{"compound": "Al2SeS", "space_group": "P-6m2", "method": "r2SCAN+rVV10", "effective mass of electrons [m_0]": 0.51}
{"compound": "Hf3Zr3C2N2", "space_group": "Pm, No. 6", "system": "(010) biaxial strain, ε = +1.6%", "method": "PET-OMAD-S (machine-learned potential)", "strain energy per atom [meV atom⁻¹]": 7.994, "average in-plane stress (tensile positive) [GPa]": 5.498}
{"compound": "PdMnSb", "space_group": "I-4m2", "method": "DFT (PBEsol)", "remark": "not the ground state", "E_f [eV per atom]": -0.16}
{"compound": "MgGa3", "space_group": "Pm-3m, No. 221", "method": "DFT (r2SCAN)", "bulk modulus [GPa]": 56}
{"compound": "Zr3TiO8", "space_group": "Pmm2", "method": "DFT (PBEsol)", "lattice parameter along the a axis [Å]": 3.536, "length of lattice vector b [Å]": 7.080, "lattice parameter c [Å]": 5.181, "theoretical density [g/cm³]": 5.755, "average nearest-neighbor distance [Å]": 2.002}
{"compound": "La2Sc2InGa2N7", "space_group": "Imm2, No. 44", "system": "fixed Y2Sc2InGa2N7 cell", "method": "hybrid DFT (HSE06)", "calculated band gap Eg [eV]": 1.27}
{"compound": "FePtPdNi", "space_group": "Pmmm, No. 47", "system": "under uniaxial strain of +2% in the [010] direction", "method": "WC", "magnetization M [μB/atom]": 1.15}
{"compound": "ZrSiO4", "space_group": "F-43m", "method": "optB88-vdW", "volume [Å^3/atom]": 23.9, "experiment": "ZrSiO4 (I41/amd): volume = 10.95 Å³/atom (diffraction)"}
{"compound": "Ca3SO6", "space_group": "P2_1/m, No. 11", "method": "DFT (LDA)", "effective mass of electrons [m_0]": 0.55}
{"compound": "GaAl3As4", "space_group": "Pm, No. 6", "method": "PET-OMAD-S (machine-learned potential)", "volume [Å^3/atom]": 22.9}
{"compound": "bcc Fe", "space_group": "Im-3m, No. 229", "system": "under uniaxial strain of -1.2% in the [001] direction", "method": "DFT (PBEsol)", "theoretical density [g/cm³]": 8.604, "average nearest-neighbor distance [Å]": 2.410, "minimum first-shell distance around Fe [Å]": 2.410, "longest Fe–neighbour distance in the first coordination sphere [Å]": 2.410, "avg. transverse strain εT [%]": 0.398, "experiment": "unstrained Fe (Im-3m): density = 7.9 g/cm³ (99.95% pure)"}
{"compound": "TiVC2", "space_group": "Fd-3m, No. 227", "method": "DFT (PBE)", "volume [Å^3/atom]": 9.6}
{"compound": "W2SSe3", "system": "sheet, +1.6% uniaxial strain in its plane, at right angles to a shortest lattice vector", "method": "PET-MAD-S 1.6+D3(BJ) (machine-learned potential)", "strain energy per atom [meV atom⁻¹]": 2.859, "uniaxial stress (tension positive) [N/m]": 1.829}
{"compound": "pyrite-type FeTe2", "space_group": "Pa-3", "method": "rev-vdW-DF2", "total-energy difference E − E_Pnnm [meV atom⁻¹]": 36.43}
{"compound": "Cu", "space_group": "Fm-3m", "method": "TPSS", "electronic DOS in a window of about ±0.2 eV centered on the Fermi energy [states/eV per atom]": 0.295, "average band velocity magnitude at EF [10⁵ m/s]": 11.08, "Voigt–Reuss–Hill shear modulus [GPa]": 60.90, "E_VRH [GPa]": 162.2, "elastic constant C11 [GPa]": 201.3, "elastic constant C12 [GPa]": 140.8, "experiment": "shear modulus = 48 GPa (bulk), Young's modulus = 125 GPa (fcc), C11 = 176.2 GPa (0 K, adiabatic), C12 = 122 GPa (fcc)"}
{"compound": "wurtzite BAs", "space_group": "P63mc", "system": "+1.2% biaxial strain in the (0001) plane", "method": "DFT (PBE)", "volume [Å^3/atom]": 14.3, "experiment": "unstrained BAs (F-43m): volume = 13.63 Å³/atom (diffraction)"}
{"compound": "CaSi2", "space_group": "I41/amd", "method": "DFT (r2SCAN)", "volume [Å^3/atom]": 20.5, "experiment": "CaSi2 (P-3m1): volume = 22.25 Å³/atom (diffraction)"}
{"compound": "Sc4InN5", "space_group": "I4/m", "system": "+2% biaxial strain in the (001) plane, other dimensions held", "method": "DFT (PBEsol)", "calculated smallest direct gap [eV]": 1.563}
{"compound": "TiW", "space_group": "Cmmm", "system": "-2% biaxial strain in the (001) plane", "method": "EAM (force field)", "lowest optical phonon frequency at Γ (imaginary shown as negative) [cm^-1]": 101.8}
{"compound": "Ag2HBr", "space_group": "P4/nmm, No. 129", "method": "DFT (PBE)", "theoretical density [g/cm³]": 6.224, "average nearest-neighbor distance [Å]": 2.048, "lattice parameter along the a axis [Å]": 3.721, "lattice parameter c [Å]": 11.44, "average of the 6 shortest interatomic distances from the H site [Å]": 2.346}
{"compound": "YCr6Ge6", "space_group": "P6/mmm", "system": "-0.5% uniaxial strain along [0001]", "method": "DFT (PBEsol)", "volume [Å^3/atom]": 13.9}
{"compound": "Ni2InSb", "space_group": "Pmn2_1, No. 31", "system": "under uniaxial strain of -3% in the [010] direction", "method": "DFT (PBE)", "electronic DOS in a window of about ±0.2 eV centered on the Fermi energy [states/eV per atom]": 0.327}
{"compound": "TaWCN", "space_group": "Pmm2, No. 25", "system": "under uniaxial strain of +3% in the [001] direction", "method": "WC", "calculated band gap Eg [eV]": 0.00}
{"compound": "Co2PdFe", "space_group": "P2_1/m, No. 11", "system": "(001) biaxial strain, ε = -2.25%", "method": "DFT (LDA)", "electronic DOS in a window of about ±0.2 eV centered on the Fermi energy [states/eV per atom]": 1.113, "spin polarization near the Fermi level [%]": -59.04, "largest on-site spin moment [μB]": 2.460}